compound	space group	system	functional	remark	result	experiment
BaCuGe2	R-3m	-	DFT-r2SCAN	-	basal-plane resistivity due to electron-phonon scattering at 300 K 26.13 uOhm cm; phonon-limited electrical resistivity ρc at 300 K 42.93 uOhm cm; EPC constant λ 0.426; electronic MFP λe (T = 300 K) 7.576 nm	-
Li2CdSnBr6	R3, rhombohedral	-	vdW-DF3-opt1	-	mean atomic volume 26.6 Å³/atom	-
Cd2Sn2S3Se	R3m	on the lattice of Pb2Sn2S3Se	DFT-PBEsol	without LO-TO splitting	highest phonon wavenumber at q = 0 (without LO–TO splitting) 211 1/cm	-
La3GaIn2	P4/mmm, tetragonal	-	BEEF-vdW	-	average DOS within approximately ±0.4 eV of the Fermi level 0.814 states/eV per atom	-
CdZn3Se4	P-4m2	-	DFT-HSE06	-	calculated band-gap energy 2.01 eV	CdZn3Se4 (alloy, F-43m): band gap = 2.46 eV (film, 15 K, photoluminescence)
Rh3Ir	Pm-3m, cubic	+3% uniaxial strain along [001], other dimensions held	SCAN	-	calculated band-gap energy 0.00 eV	-
KNaCa2Br6	R3, rhombohedral	-	DFT-HSE06	-	E_form -2.10 eV/atom	-
Heusler TaRu2Al	-	-	MACE-MPA-0 (machine-learned potential)	-	E_form -0.73 eV/atom	-
LaAlF6	R-3, rhombohedral	-	SevenNet-l3i5 (machine-learned potential)	without LO-TO splitting	highest phonon wavenumber at q = 0 (without LO–TO splitting) 594 1/cm	-
K2Li3I5	C2/m	+5.4% shear strain between [001] and [010]	DFT-HSE06	-	average distance from each atom to its closest neighbor 2.930 Å; min. Li–1NN distance 2.732 Å; largest Li–ligand distance in the first coordination shell 3.179 Å	-
ordered Hg0.25Mg0.75Te	Amm2, orthorhombic	-1% uniaxial strain along [001]	DFT-r2SCAN	-	E_strained − E_unstrained 0.235 meV per atom; σ (uniaxial, tension positive) -0.216 GPa	-
MnRuCoAl	F-43m	-	DFT-r2SCAN	-	wavenumber of the lowest-lying optical phonon at the Brillouin zone centre (negative if imaginary) 205.8 1/cm	-
Hf4PtCu	P4/mmm, tetragonal	-	BLYP	doubtful: it includes the strain energy of another functional's geometry	E_form -0.46 eV/atom	-
ordered Sn0.375Ge0.625	P-4m2, tetragonal	-1.5% biaxial strain in the (110) plane	HISS	doubtful	calculated band-gap energy 0.37 eV	-
RbInS2	I-4m2, tetragonal	-	DFT-r2SCAN	-	conduction-band effective mass 0.26 mₑ	-
Zn2GeSiBiSb3	P1, triclinic	-	DFT (LDA)	-	E_form 0.14 eV/atom	-